Calculated properties

1. MnPdAs (P21/m, No. 11): r2SCAN largest atomic moment 3.66 μB, magnetisation 0.00 T, size of the spin polarisation at Fermi level 0.0 %, lead of parallel spins over the best other order -94 meV per magnetic atom
2. LuTaO4 (P21/c, No. 14): r2SCAN volume 11 Å³ per atom; vs measured: LuTaO4 (P2/c): volume = 11.92 Å³/atom (diffraction)
3. ZnB2S4 (Pc, No. 7): r2SCAN volume 16 Å³ per atom
4. Rh4Pt4Sb (I4/mmm, No. 139): r2SCAN density 16.16 g/cm³, energy above competing phases 34 meV/atom, cohesive energy 5.33 eV/atom, states at Fermi level 0.96 per eV per atom